[DFT (r2SCAN)] Ge2SbScTe5 (P3m1): theoretical smallest direct gap = 0.400 eV
[DFT-PBEsol] BeCuO2 (I-42d) (remark: doubtful): density of states within about 0.2 eV of the Fermi level = 0.360 states/eV per atom, spin polarisation near the Fermi level = -75.77 %
[DFT-PBEsol] TiNiAl2 (I4/mmm) (remark: doubtful: it includes the strain energy of another functional's geometry): formation energy = -0.32 eV per atom
[HSEsol] 6H-Ba4Ta2O9 (P6_3/m), +1.2% biaxial strain in the (0001) plane: theoretical smallest direct gap = 5.635 eV
[AM05] GeSn2N4 (P2_1/m) (remark: doubtful): hole mass (harmonic mean over directions) = 6.914 m_e
[DFT (r2SCAN)] corundum-type In2O3: energy relative to the Pbcn structure = -17.86 meV/atom
[DFT-PBE] ordered Zn0.5Cd0.5WO4 (P2): volume = 12.3 Å³ per atom
[PET-OMAD-S (machine-learned potential)] eta2-AlCu (C2/m), +0.8% uniaxial strain along [100]: volume = 13.7 Å³ per atom; vs experiment: unstrained AlCu (C2/m): volume = 14.03 Å³/atom (diffraction)
[LDA (VWN)] Pb7S4Se3 (R-3m), -3% uniaxial strain along [11-20]: theoretical band gap = 0.00 eV
[DFT-PBE] Ti2CdPb (Pmmm), +1.5% biaxial strain in the (001) plane, other dimensions held: density of states within about 0.2 eV of the Fermi level = 0.894 states/eV per atom, mean Fermi velocity = 3.010 10⁵ m/s, energy relative to the unstrained cell = 5.563 meV/atom, mean in-plane stress, positive in tension = 2.888 GPa
[MS2] CdAs2 (I4122): volume = 24.9 Å³ per atom
[DFT-PBEsol] ordered Sn0.5Si0.5O2 (P6_3mc): theoretical band gap = 2.98 eV
[DFT-PBEsol] ordered CdSn0.5Ge0.5O3 (R3): density = 7.498 g/cm³, mean distance to the nearest neighbour = 1.986 Å, lattice constant a = 5.405 Å, lattice constant c = 13.45 Å, mean distance from the Cd site to its 3 nearest neighbours = 2.180 Å
[DFT-PBE] KMnP (P4/nmm), at 4 GPa (remark: not the ground state): lattice constant a = 3.734 Å, lattice constant c = 8.240 Å, density = 3.614 g/cm³, mean distance to the nearest neighbour = 2.548 Å, shortest distance from K to its first shell of neighbours = 3.077 Å, longest distance from K to its first shell of neighbours = 3.601 Å; vs experiment: KMnP (P4/nmm) at ambient pressure: a = 4.235, c = 7.617 Å (diffraction)
[DFT-PBEsol] W2MoO9 (Cmmm), +1.5% uniaxial strain along [001]: longest distance from O to its first shell of neighbours = 1.930 Å, mean transverse strain = -0.101 %
[DFT-PBE] TaNbRu2 (P4/mmm): density of states within about 0.2 eV of the Fermi level = 0.871 states/eV per atom, mean Fermi velocity = 3.973 10⁵ m/s
[PET-OMat-S (machine-learned potential)] cubic perovskite TlGeI3: volume = 41.6 Å³ per atom
[DFT-PBE] LiWO3 (R-3c): volume = 10.7 Å³ per atom
[BLYP] ordered Hf0.5Ti0.5O2 (P-4m2), on the lattice of HfSnO4: hole mass (harmonic mean over directions) = 1.554 m_e
[LAK] BaGa2H2 (P-3m1) (remark: doubtful: it includes the strain energy of another functional's geometry): formation energy = -0.54 eV per atom
[CHGNet 0.3.0 (machine-learned potential)] W: bulk modulus = 264 GPa; vs experiment: bulk modulus = 311.5 GPa
[DFT-PBE] FeHf2NbO8 (Cmm2): magnetic moment = 0.42 μB per atom
[DFT-PBE] half-Heusler TiCoSb, +2.4% biaxial strain in the (111) plane, other dimensions held: energy relative to the unstrained cell = 18.02 meV/atom, mean in-plane stress, positive in tension = 6.941 GPa
[DFT-PBEsol] BaAl2HfO6 (I-42m): volume = 10.7 Å³ per atom
[r2SCAN+rVV10] Sc2O3 (R-3): volume = 12.2 Å³ per atom; vs experiment: Sc2O3 (Ia-3): volume = 11.96 Å³/atom (diffraction)
[DFT-PBEsol] MgCd3SSe3 (R3m), +5.4% shear strain between [1-100] and [11-20]: hole mass (harmonic mean over directions) = 0.264 m_e, energy relative to the unstrained cell = 4.511 meV/atom, shear stress = 0.994 GPa
[optB88-vdW] ordered Sn0.25Ge0.25Si0.5O2 (Imm2): hole mass (harmonic mean over directions) = 1.466 m_e
[MACE-MPA-0 (machine-learned potential)] Ga6NP2As3 (P3m1): shear modulus (Hill average) = 29.36 GPa, Young's modulus (Hill average) = 77.76 GPa, elastic constant C11 = 108.6 GPa, elastic constant C12 = 64.33 GPa, elastic constant C13 = 43.28 GPa, elastic constant C33 = 145.0 GPa
[PET-OMAD-S (machine-learned potential)] beta-WP2, +1.2% uniaxial strain along [100]: volume = 14.6 Å³ per atom; vs experiment: unstrained WP2 (Cmc21): volume = 14.64 Å³/atom (diffraction)
[DFT-PBEsol] PbCaZrTiO6 (F-43m): electron effective mass = 0.63 electron masses
[MACE-MPA-0 (machine-learned potential)] Li2MnCoP2 (P-4m2), -1% biaxial strain in the (001) plane: volume = 13.3 Å³ per atom
[MS2] GaSe (C2/m): theoretical smallest direct gap = 1.816 eV; vs experiment: GaSe (phase not stated): smallest direct gap = 2.02 eV (single crystal, 298 K)